{"compound": "MgCuZn₁₁", "space_group": "C2/m", "method": "r2SCAN meta-GGA", "formation energy [eV per atom]": -0.03}
{"compound": "LaPuNI2Br", "space_group": "C2/m", "method": "r²SCAN+rVV10", "m*_DOS,h [m0]": 14, "effective valence band density of states (300 K) [cm⁻³]": 1.3e+21, "ΔE to next VB (same spin) [eV]": 0.00}
{"compound": "YBiSn₂O₇", "space_group": "Imma", "method": "r2SCAN meta-GGA", "conduction-band effective mass along b [m0]": 0.41, "effective electron mass in the a direction [m0]": 0.43, "me* along c [m0]": 1.0}
{"compound": "Ba₄Au₂Bi₅", "space_group": "P2/m", "method": "r²SCAN+rVV10", "calculated Eg (with SOC) [eV]": 0.00}
{"compound": "Rb₂AgZnF₆", "space_group": "I4/mmm", "method": "HSE06 hybrid DFT", "largest sphere-integrated Ag moment magnitude [Bohr magnetons]": 0.61}
{"compound": "Y₂SbH₃", "space_group": "C2/m", "method": "r2SCAN meta-GGA", "conduction-band effective mass [m0]": 0.50}
{"compound": "HoInTe₂", "space_group": "R3̄m", "method": "r²SCAN+rVV10", "ratio of absorption cross-section to particle volume for a small sphere suspended in water at wavelengths of 400 to 700 nm [μm²/μm³]": 3.4, "ratio of absorption cross-section to particle volume for a small sphere suspended in water at wavelengths of 700 to 1350 nm [μm²/μm³]": 0.14}
{"compound": "Ir₂Pt", "space_group": "Immm", "method": "r2SCAN meta-GGA", "avg. Bader charge (Ir) [e]": 0.07, "avg. Bader charge (Pt) [e]": -0.14}
{"compound": "Ba₅LaIn₆", "space_group": "Immm", "method": "r2SCAN meta-GGA", "bulk modulus [GPa]": 29}
{"compound": "Ta₂Ni₃Pt₄", "space_group": "C2/m", "method": "r2SCAN meta-GGA", "perceptual lightness L*": 79, "a* value": 0.00, "b* (CIELAB color)": -1, "C*": 1}
{"compound": "Y₂Al", "space_group": "Pnma", "method": "r2SCAN meta-GGA", "mean atoms-in-molecules (AIM) basin volume for Y [Å³]": 20.4, "mean atoms-in-molecules (AIM) basin volume for Al [Å³]": 39.5}
{"compound": "C15H16FeO2", "space_group": "P21", "method": "r²SCAN+SOC", "spin-orbit-induced spin splitting in the valence band [meV]": 7, "CB spin splitting [meV]": 17, "spin-splitting parameter α of the conduction band [eV Å]": 0.09}
{"compound": "GaSnIrS₂", "space_group": "Cm", "method": "r²SCAN shifted to the HSE06 gap", "n∞": 3.26, "clamped-ion dielectric permittivity ε(∞)": 10.6, "refractive index n (λ = 589 nm)": 3.83, "long-wavelength Δn": 0.185, "birefringence Δn at 589 nm": 0.312, "lowest photon energy with direct absorption coefficient α_dir ≥ 1 μm⁻¹ [eV]": 1.51}
{"compound": "BaBiBS₄", "space_group": "C2/m", "experiment": "band gap = 2.34 eV (experimental value quoted from Geng et al.)", "method": "r2SCAN meta-GGA", "electronic band gap at the r2SCAN level without SOC [eV]": 2.34}
{"compound": "TiTaCrRh", "space_group": "P4mm", "method": "r2SCAN meta-GGA", "shear modulus μ [GPa]": 71.0, "Young's modulus [GPa]": 192, "transverse contraction ratio": 0.35, "density [g/cm³]": 10.9, "bulk modulus under hydrostatic loading [GPa]": 218, "elastic anisotropy (universal index)": 0.79}
{"compound": "Cu8Au2Ge", "space_group": "C2/m", "method": "r2SCAN meta-GGA", "nearest-neighbour spacing d(Cu–Cu) [angstrom]": 2.51, "nearest-neighbour Cu–Ge distance [angstrom]": 2.56, "nearest-neighbour Cu–Au distance [angstrom]": 2.59}